compound	space group	case	theory	atomic volume [Å³ per atom]	measured
Co2Sn3	P-4c2	+2% biaxial strain in the (001) plane	MACE-MPA-0 (machine-learned potential)	18.4	-
chromium monosilicide (CrSi)	P2<sub>1</sub>3	-	PET-OMat-S (machine-learned potential)	12.1	volume = 12.33 Å³/atom (diffraction)